Computed values

[hybrid DFT (HSE06)] Ga4B3As7 [R3m], +1% biaxial strain in the (0001) plane: calculated lowest direct bandgap = 0.959 eV, E_strain = 2.359 meV atom⁻¹, half-trace of the in-plane stress tensor (compression negative) = 1.988 GPa
[hybrid DFT (HSE06)] C2GeN4 [Pn-3m]: calculated lowest direct bandgap = 5.688 eV
[DFT (PBEsol)] CsH4PtRb [I-4m2], -1% uniaxial strain along [100]: calculated lowest direct bandgap = 2.660 eV
[mTASK] ordered PbS0.25Te0.75 [R3m]: calculated lowest direct bandgap = 1.442 eV
[DD-r²SCANH] NaO6ScTi2 [R3]: calculated lowest direct bandgap = 5.268 eV
[DFT (LDA)] Ba2Bi2O5 [Ima2]: calculated lowest direct bandgap = 1.396 eV
[DFT (r2SCAN)] Cs3F2H4K3 [C2]: calculated lowest direct bandgap = 3.408 eV
[DFT (r2SCAN)] BaCr2O5 [Pmmn]: calculated lowest direct bandgap = 1.015 eV
[DFT (LDA)] C14H4Te12 [P21]: calculated lowest direct bandgap = 0.688 eV
[hybrid DFT (HSE06)] PtS7Sn3Te [R3m], +3% uniaxial strain along [0001], other dimensions held: calculated lowest direct bandgap = 1.257 eV, orientationally averaged effective hole mass (harmonic average) = 0.907 m0, E_strain = 7.090 meV atom⁻¹, stress along the uniaxial loading direction (positive for tension) = 3.158 GPa
[evGW0@r²SCAN] AuCl3 [P21/c], +2.25% biaxial strain in the (001) plane, other dimensions held: calculated lowest direct bandgap = 3.849 eV, median ħω of optical transitions = 9.005 eV
[hybrid DFT (HSE06)] Fr4Mg2OSe3 [Cm]: calculated lowest direct bandgap = 2.658 eV
[hybrid DFT (HSE06)] Mg3Pb3Se5Te [P3m1], on the lattice of Mg3Hg3Se5Te: calculated lowest direct bandgap = 1.481 eV
[HSE12s] O2S [Aea2], at 6 GPa: calculated lowest direct bandgap = 4.909 eV, orientationally averaged effective hole mass (harmonic average) = 1.348 m0
[TPSSh] orthorhombic-I O2Zr, +1.5% shear strain between [010] and [001]: calculated lowest direct bandgap = 4.940 eV [experiment: unstrained O2Zr (monoclinic, P21/c): smallest direct gap = 5.3 eV (electron energy loss spectroscopy)]
[HSE06+D3(BJ)] C30H10F6N2O4S2 [P21/c]: calculated lowest direct bandgap = 1.593 eV